Simulation summary

crystal; symmetry; case; theory; remark; result; experimental value
silicon dioxide; Ibam, #72; -; DFT (PBEsol); without LO-TO splitting; highest phonon wavenumber at q = 0 (without LO–TO splitting) 1196 cm^-1; SiO2 (rutile (stishovite), P42/mnm): highest zone-centre phonon = 967 cm⁻¹ (Raman scattering)
ScFeO3; R-3c, #167; -; DFT (r2SCAN); -; magnetization M 1.00 μB per atom; -
magnesium metasilicate post-perovskite; -; -; rev-vdW-DF2; -; E_f -2.82 eV atom⁻¹; MgSiO3 (enstatite, Pbca): formation enthalpy = -1545 kJ/mol (298 K)
K2TeBr4I2; I4/m; -; DFT (r2SCAN); -; "lowest optical phonon frequency at Γ (imaginary shown as negative) 18.27 cm^-1; ε∞ (isotropic average) 4.105; isotropically averaged refractive index n(λ → ∞) 2.026; optical anisotropy Δn (ne − no) 0.178"; -
FrKTiCl6; F-43m, #216; -; DFT (PBEsol); -; electron effective mass m* 2.37 m_0; -
Co3PtN; Pm-3m; -1% biaxial strain in the (001) plane; SevenNet-0 (machine-learned potential); without LO-TO splitting; highest phonon wavenumber at q = 0 (without LO–TO splitting) 424 cm^-1; -
BaSnSeTe; Pmm2, #25; -; SevenNet-0 (machine-learned potential); without LO-TO splitting; highest phonon wavenumber at q = 0 (without LO–TO splitting) 122 cm^-1; -
La2AgF8; C2/m, #12; -; mBEEF; -; DOS near EF (about ±0.4 eV) 0.248 states/eV per atom; -
Cd2Hg3S3Se2; Imm2; -2.4% biaxial strain in the (001) plane; DFT (r2SCAN); -; cell volume per atom 26.8 Å³/atom; -
Y3LuO6; P3m1, #156; -; LAK; -; electron effective mass m* 0.82 m_0; -
FrScO2; P63/mmc; -; hybrid DFT (HSE06); -; electron effective mass m* 0.37 m_0; -
HfGe; Cmcm, #63; -; hybrid DFT (HSE06); doubtful; average Fermi velocity 4.828 10⁵ m/s; -